Simulation summary

A15 Nb3Sn [Pm-3n] / PBEsol / volume 18.1 Å³/atom [measured: volume = 18.42 Å³/atom (diffraction)]
NaHg2 [No. 227] / LDA / D(E) averaged from about 0.2 eV below to about 0.2 eV above E_F 0.351 states/eV per atom
CaZn2As2 [No. 164] / PBE / calculated band gap 0.50 eV
SbAl3As4 [No. 215] / GFN1-xTB (tight binding) / volume 23.7 Å³/atom